Calculated properties

compound	symmetry	system	theory	remark	result	observed
tetragonal IrBaGe	P4/nmm	-1.5% biaxial strain in the (001) plane	HSE06	-	D(E) averaged from about 0.2 eV below to about 0.2 eV above EF 0.529 states/eV per atom; strain energy 5.598 meV atom⁻¹; ⟨σ∥⟩ (tension positive) -2.119 GPa	-
BaMnNiSbAs	C2221	-	PBEsol	-	magnetic moment 0.6 Bohr magnetons per atom	-
tetragonal Cd2SSe	P-4m2	-	WC	-	calculated bandgap energy 0.6 eV	-
monoclinic SnCdAg2SSe3	Cm	-	PBEsol	-	calculated bandgap energy 0.0 eV	-
rhombohedral Hg5Se4Te	R3m	-1.2% uniaxial strain along [0001]	PBEsol	without LO-TO splitting	highest-frequency Γ mode without LO–TO splitting 175 1/cm	-
Na3ScO3	Pm-3m	-	PET-OMAD-S (machine-learned potential)	-	vL (polycrystal) 7.673 km/s; S-wave velocity of the polycrystalline material 4.533 km/s; ΘD (elastic) 641.1 K	-
monoclinic SrH4O2BrCl	Cm	-	LDA	doubtful	reciprocal of the direction-averaged inverse hole effective mass 1.377 m_0	-
orthorhombic GaInS2Se	Cmc2_1	-1.5% uniaxial strain along [010]	LDA	without LO-TO splitting	highest-frequency Γ mode without LO–TO splitting 384 1/cm	-
monoclinic Ti2W2Si3Ge	Pm	-	HISS	-	calculated bandgap energy 0.0 eV	-
triclinic Bi2Te2SeS	P-1	-	rev-vdW-DF2	-	calculated bandgap energy 0.0 eV	-
CaPdP2O6	R3	-	MACE-MPA-0 (machine-learned potential)	doubtful: the cell is unstable against strain in DFT	B0 21 GPa	-
rhombohedral InScS2	R-3m	-	PBEsol	-	formation enthalpy -1.4 eV per atom	-
rhombohedral Al3In2P4As	R3m	-	HSE06	-	calculated bandgap energy 1.3 eV	-
orthorhombic SnCdBaO4	Pmc2_1	-	r2SCAN+D3(BJ)	-	average ε∞ 4.093; n∞ (orientational average) 2.023	-
rhombohedral AlScIn2O6	R-3	-	r²SCAN	-	formation enthalpy -2.6 eV per atom	-
NaIrTe2	P63/mmc	+1.5% biaxial strain in the (0001) plane	MS1	-	strain energy 4.544 meV atom⁻¹; ⟨σ∥⟩ (tension positive) 1.959 GPa	-
ZrNi4Ag	F-43m	-	PBEsol	-	e-ph coupling constant 0.139; electronic mean free path at T = 300 K 9.674 nm	-
CuC2N2O2	P-1	-	HISS	not the ground state	largest atomic spin magnetic moment 0.798 μ_B	-
monoclinic MoZr4	C2/m	-	PBEsol	-	volume 20 Å³/atom	-
TaNbWMo3	Pm	-	PET-OMat-S (machine-learned potential)	-	volume 17 Å³/atom	-
rhombohedral Sr2SCl2	R-3m	-	r2SCAN+rVV10	-	calculated bandgap energy 4.2 eV	-
orthorhombic SnSiGe2	Pmm2	at 4.5 GPa	HSE06	-	calculated bandgap energy 0.3 eV	-
CdGe2O5	C2/c	-	r²SCAN	without LO-TO splitting	highest-frequency Γ mode without LO–TO splitting 877 1/cm	-
rhombohedral Be2RbBO3F2	R32	-	mBEEF	-	calculated bandgap energy 6.8 eV	optical gap = 7.75 eV (UV absorption edge)